Simulation summary

compound  symmetry  case  theory  remark  result  experiment
As1 Cs2 Se1 Y1  P-6m2  +2% biaxial strain in the (0001) plane, other dimensions held  DFT (LDA)  doubtful: the gap is so narrow that the bands may be crossed or inverted  calculated smallest valence-to-conduction band gap at the same k-point 0.110 eV  -
Al3 As2 Sb1  I-4m2  -  DFT (LDA)  -  hole effective mass (harmonic mean over directions) 0.215 mₑ; Voigt–Reuss–Hill shear modulus 38.45 GPa; VRH Young's modulus 96.90 GPa; single-crystal elastic constant C11 126.6 GPa; single-crystal elastic constant C12 26.54 GPa  -
MnFe2Pd2Ni7 intermetallic  Pmm2  +1.6% uniaxial strain along [010]  DFT-PBE  -  mean atomic volume 12.1 Å^3/atom  -
Cd3 Hg1 S2 Se2  Pmm2  -  r2SCAN+D3(BJ)  doubtful: it includes the strain energy of another functional's geometry  enthalpy of formation -0.63 eV per atom  -
NiAg intermetallic  Pm-3m  -  SevenNet-l3i5 (machine-learned potential)  -  enthalpy of formation 0.32 eV per atom  -
ReRu  Pm-3m  -  DFT-PBEsol  -  density of states within about 0.2 eV of the Fermi energy 1.835 states/eV per atom; spin polarization P close to the Fermi level 5.29 %; largest local spin magnetic moment μ_spin 0.179 Bohr magnetons; total energy with respect to the P-3m1 structure 618.7 meV atom⁻¹  -
hexagonal tungsten(VI) oxide  P6/mmm  -  GLLB-SC  -  me* 0.40 mₑ  WO3 (P21/c): electron mass = 0.9 m_e (298 K, approximate value)
Li4Au2GaPb intermetallic  R3m  -2% biaxial strain in the (10-10) plane  MACE-MPA-0 (machine-learned potential)  -  mean atomic volume 16.6 Å^3/atom  -
L12 FePt3  Pm-3m  -  EAM (force field)  not the ground state  mean atomic volume 13.9 Å^3/atom  volume = 14.42 Å³/atom (diffraction)
HfTa2TiO8 (hafnium tantalum titanium oxide)  Pm  at 8 GPa  HSE03  -  calculated band gap 0.00 eV  -
Zr2FePt3 intermetallic  R-3m  -  DFT-PBEsol  doubtful  lattice constant a 5.216 Å; lattice parameter c 12.31 Å; density ρ 14.14 g cm⁻³; mean nearest-neighbour (NN) spacing 2.679 Å  -
cubic BaZrO3  Pm-3m  -  DFT (LDA)  -  enthalpy of formation -3.68 eV per atom  formation enthalpy = -1780 kJ/mol, or -3.68 eV/atom (cubic perovskite, powder, 298.15 K, emf third-law analysis combined with binary oxide data)